DFT results

formula & space group & case & method & remark & result & lab value \\
\hline
Cd$_2$ZnSSe$_2$ & P3m1 & - & PBEsol+D3(BJ) & - & E$_{form}$ -0.55 eV/atom & - \\
CaMgH2N2 & Pnnm & - & PET-OMat-S (machine-learned potential) & - & modulus of rigidity (Hill average) 49.37 GPa; Young's modulus (Voigt–Reuss–Hill average) 124.7 GPa; frequency of the highest optical mode at Γ in the computed cell 3179 cm⁻¹; polycrystalline Poisson's ratio ν (Hill average) 0.263; aggregate compressional wave velocity V$_P$ 7.519 km/s; v$_t$ (polycrystal) 4.266 km/s & - \\
Cd$_4$Hg$_2$S$_4$TeSe & P1 & - & DFT-r2SCAN & without LO-TO splitting & highest-frequency Γ mode without LO–TO splitting 281 cm⁻¹ & - \\
BaSr$_3$Al$_8$ & P3m1 & - & DFT-HSE06 & - & average DOS within approximately ±0.4 eV of the Fermi level 0.413 states/eV per atom & - \\
HfGe$_3$O$_8$ & Pm & - & MACE-MPA-0 (machine-learned potential) & - & cell volume per atom 15.1 Å³/atom & - \\
Ga$_4$Al$_4$TeSe$_7$ & P3m1 & under uniaxial strain of +2% in the [11$\bar{2}$0] direction & DD-RSH-CAM+SOC & - & calculated E$_{gap}$ 1.29 eV & - \\
MgBeSn$_2$P$_2$As$_2$ & P1 & under biaxial strain of +3% in the (001) plane & DFT-r2SCAN & - & cell volume per atom 24.2 Å³/atom & - \\
delta-AuSn & - & under uniaxial strain of +3% in the [1$\bar{1}$00] direction, other dimensions fixed & DFT-HSE06 & - & average DOS within approximately ±0.2 eV of the Fermi level 0.323 states/eV per atom; mean Fermi velocity ⟨v$_F$⟩ 11.50 10⁵ m/s; strain energy 5.922 meV/atom; uniaxial stress (tension positive) 2.637 GPa & - \\
GaSbTeO$_6$ & P312 & - & DFT (LDA) & doubtful: it relaxed to a cell whose proportions differ from the given one's by over 8% & direction-averaged hole mass m$_h$ (harmonic mean) 0.674 m₀; modulus of rigidity (Hill average) 27.48 GPa; Young's modulus (Voigt–Reuss–Hill average) 72.13 GPa; single-crystal elastic constant C11 202.0 GPa; single-crystal elastic constant C12 112.8 GPa & - \\
BiFeO$_3$ (bismuth ferrite) & Pm & - & TM & not the ground state & max. atomic spin moment m$_s$ 3.970 μB & BiFeO3 (rhombohedrally distorted perovskite, R3c): ordered moment 4.11 μB (single crystal, for Fe) \\
IrAsTe & Pmn21 & +2% biaxial strain in the (100) plane & SCAN+rVV10 & - & cell volume per atom 20.5 Å³/atom & - \\
Rh$_2$CuAl$_4$ & P4/mmm & - & DFT-PBEsol & - & cell volume per atom 14.5 Å³/atom & - \\
SrPtSi$_3$ & Fmm2 & - & SG4 & - & cell volume per atom 18.1 Å³/atom & - \\
Cs$_2$RbBi$_3$Te$_2$SSe$_3$ & P1 & - & DFT-PBEsol & doubtful & direction-averaged hole mass m$_h$ (harmonic mean) 0.734 m₀ & - \\
Al$_2$GaB$_2$P$_5$ & Cm & under uniaxial strain of +4.5% in the [010] direction & DFT (LDA) & - & cell volume per atom 16.5 Å³/atom & - \\
HfSiO$_4$ (hafnium silicate) & P$\bar{4}$2$_1$m & - & DFT-r2SCAN & doubtful: two programs disagree under PBEsol & isotropic average of the lattice thermal conductivity tensor at room temperature 5.758 W/m-K; lattice thermal conductivity κ$_⊥$ (normal to c) at room temperature 5.824 W/m-K; κ$_{ph}$ ∥ c at room temperature 5.625 W/m-K; isotropic average of the lattice thermal conductivity tensor at room temperature in the absence of isotopic disorder 5.771 W/m-K & HfSiO4 (I41/amd): thermal conductivity 13.3 W/(m K) (polycrystal, 97.6% dense, 303 K, laser flash and hot disk) \\
YNiP$_2$ & I$\bar{4}$m2 & - & DFT (LDA) & - & average DOS within approximately ±0.2 eV of the Fermi level 0.308 states/eV per atom; mean Fermi velocity ⟨v$_F$⟩ 6.124 10⁵ m/s & - \\
SnGe$_4$C & I$\bar{4}$m2 & - & DFT-PBEsol & - & E$_{form}$ 0.50 eV/atom & - \\
ScIn$_5$N$_6$ & P3m1 & - & DFT-PBEsol & - & E$_{form}$ -0.28 eV/atom & - \\
TaF4 & I4/mmm & -1% biaxial strain in the (001) plane & rVV10 & - & cell volume per atom 13.0 Å³/atom & - \\
Y$_2$PdAg & P4/mmm & - & DFT-r2SCAN & - & mean Fermi velocity ⟨v$_F$⟩ 6.161 10⁵ m/s & - \\
MgHfPdIn & F$\bar{4}$3m & - & DFT-r2SCAN & doubtful & mean Fermi velocity ⟨v$_F$⟩ 6.254 10⁵ m/s & - \\
BaMg$_2$O$_3$ & Immm & under biaxial strain of -0.8% in the (100) plane & optB88-vdW & - & calculated lowest direct band-gap energy E$_{dir}$ 3.530 eV & - \\
CdRh$_2$Sn & Fm$\bar{3}$m & - & mBEEF & - & E$_{form}$ -0.37 eV/atom & - \\